DFT results

[r2SCAN meta-GGA] cubic Si3N4: volume = 8.3 Å3/atom; vs experimental value: Si3N4 (P63/m): volume 10.42 Å³/atom (diffraction)